compound & space group & system & measured & theory & remark & result \\
\hline
PdCuSn6 & P-1 & - & - & SOGGA & - & electronic DOS in a window of about ±0.2 eV centered on the Fermi energy 0.410 states/eV per atom \\
CaRuCuSi$_{2}$ & I$\bar{4}$m2, no. 119 & -1.5% biaxial (001) strain at constant perpendicular cell length & - & OFR2 & - & electronic DOS in a window of about ±0.2 eV centered on the Fermi energy 0.536 states/eV per atom; half-trace of the in-plane stress tensor (compression negative) -3.988 GPa \\
SrO$_{2}$ & Pnma, no. 62 & pressure: 10 GPa & SrO2 (I4/mmm) at ambient pressure: volume 13.76 Å³/atom (diffraction) & PET-MAD-S 1.6 (machine-learned potential) & - & volume per atom 13 Å³/atom \\
TaTiCo2 & Pmmm & Pmmm order & - & r²SCAN & - & formation enthalpy -0.3 eV per atom \\
Ti8Fe2InGa5 & I4/mmm & - & - & r²SCAN+rVV10 & - & electronic DOS in a window of about ±0.4 eV centered on the Fermi energy 0.679 states/eV per atom \\
Ti4S6SeTe & P3m1 & - & - & HSE06 & doubtful: it includes the strain energy of another functional's geometry & formation enthalpy -1.3 eV per atom \\
LiTaSe$_{3}$ & R3c, no. 161 & - & - & MACE-MPA-0 (machine-learned potential) & - & formation enthalpy -0.7 eV per atom \\
HfV$_{2}$SnS$_{8}$ & P2/m, no. 10 & at the lattice parameters of TiV$_{2}$SnS$_{8}$ & - & BEEF-vdW & doubtful: it relaxed to a cell whose proportions differ from the given one's by over 8% & electronic DOS in a window of about ±0.4 eV centered on the Fermi energy 0.493 states/eV per atom; DOS spin polarization near E$_{F}$ 74.97 %; maximum site-projected spin moment 1.111 μ_B \\
TaNbVN$_{3}$ & P3m1, no. 156 & +1.5% (0001) biaxial strain & - & r²SCAN-L & - & electronic DOS in a window of about ±0.2 eV centered on the Fermi energy 0.105 states/eV per atom \\
MgBi2O4 & C2/m & - & - & PBEsol & - & harmonic mean of the directional hole effective masses 0.891 m₀ \\
wurtzite CdS & P63mc & +2% biaxial strain in the (10-10) plane & unstrained CdS (hexagonal, P63mc): band gap 2.42 eV & HSE06@PBE & - & calculated smallest direct gap 1.963 eV \\
CoGaB$_{2}$O$_{6}$ & R$\bar{3}$, no. 148 & moments aligned ferromagnetically & - & r²SCAN & doubtful: it includes the strain energy of another functional's geometry & formation enthalpy -2.1 eV per atom \\